DFT results

## ordered SnS1.5Te0.5 (C2, monoclinic), at 1.5 GPa
GW (G0W0 from PBE) results
calculated direct band gap: 2.030 eV

## ZnO (P6_3/mmc, hexagonal)
LDA (VWN) results
calculated direct band gap: 0.643 eV
measured: ZnO (P63mc): band gap = 3.4 eV (298 K)

## GeSe, nanosheet
r2SCAN+rVV10 results
calculated direct band gap: 1.270 eV

## InGaS2 (P-6m2)
HSE06@PBE results
calculated direct band gap: 1.766 eV

## CsF, sheet
WC results
calculated direct band gap: 4.681 eV

## AlPS2Te2 (C2, monoclinic), -1.5% biaxial strain in the (001) plane
PBE+D3(BJ) results
calculated direct band gap: 0.458 eV

## W2MoSi6 (C222), +2.4% biaxial strain in the (100) plane
HSE results
calculated direct band gap: 1.009 eV

## Cd5ZnSSe5 (Cm, monoclinic), +2.4% uniaxial strain along [010]
GGA-PBE results
calculated direct band gap: 0.565 eV

## ZnCl2, nanosheet, -2% biaxial strain in its plane
HSE06@PBE results
calculated direct band gap: 6.056 eV

## trigonal Se (P3221), +0.8% uniaxial strain along [11-20]
GLLB-SC results
calculated direct band gap: 1.000 eV
measured: unstrained Se (P3221): smallest direct gap = 1.95 eV (at an unstated temperature)

## HfPtS4 (P2/m, monoclinic)
r2SCAN+rVV10 results
calculated direct band gap: 1.207 eV

## CdSnO3 (C2/m)
HSE06@PBE results
calculated direct band gap: 2.257 eV
measured: CdSnO3 (Pnma): band gap = 3.0 eV (powder)

## ordered Ge0.5Si2.5N4 (Pm, monoclinic), -4.5% biaxial strain in the (001) plane
HSE06@PBE results
calculated direct band gap: 5.612 eV

## AlIn3PAs3 (Pm), at 6 GPa
GW (G0W0 from PBEsol) results
calculated direct band gap: 1.161 eV

## LuAlHfO5 (Amm2, orthorhombic)
GGA-PBEsol results
calculated direct band gap: 3.521 eV

## ordered Cd0.5Zn0.5O (Pmc2_1, orthorhombic), +3% uniaxial strain along [001]
B3LYP results
calculated direct band gap: 1.859 eV